Calculated properties

Task: estimate the GFN1-xTB (tight binding) result for GeSiSn in P-3m1.
Answer: volume 26.0 Å³ per atom

Experimentally, Ag3Sb (Pmm2) at ambient pressure has a volume of 18.93 Å³/atom (diffraction).
Task: estimate the DFT (LDA) result for Ag3Sb in Pm-3m (at 5 GPa).
Answer: volume 17.3 Å³ per atom